crystal & symmetry & case & method & remark & result & experiment \\
\hline
Zn4TeSe2S & P-42m, no. 111 & - & WC & doubtful: it includes the strain energy of another functional's geometry & ΔEf -0.60 eV atom⁻¹ & - \\
Y & Fm-3m, no. 225 & at 6 gigapascals & SCAN & - & density of states N(E) averaged over approximately EF ± 0.2 eV 1.319 states/eV per atom; enthalpy relative to hcp 23.04 meV/atom & - \\
AuCu3-type LaSn3 & - & - & PBE & - & volume 28.0 Å3/atom & volume 27.34 Å³/atom (diffraction) \\
SiSn & P-3m1, no. 164 & - & PW91 & - & density of states N(E) averaged over approximately EF ± 0.2 eV 0.290 states/eV per atom & - \\
Ti3Ta2Rh4Cu & P4mm, no. 99 & - & RPBE & - & calculated energy band gap 0.00 eV & - \\
KHgCl3 & Pm-3m, no. 221 & - & vdW-DF-cx & without LO-TO splitting & highest Γ-point phonon frequency 278 cm^-1 & - \\
YReOs2Si2 & Cmmm & at 6 GPa & PET-OMAD-S (machine-learned potential) & - & volume 15.7 Å3/atom & - \\
inverse perovskite LiBaF3 & - & - & PBE & - & lattice parameter a 4.030 Å; ρ 5.106 g cm⁻³; average nearest-neighbor distance 2.182 Å & a = 3.996 Å (inverse cubic perovskite, X-ray powder diffraction), density 5.2 g/cm³ \\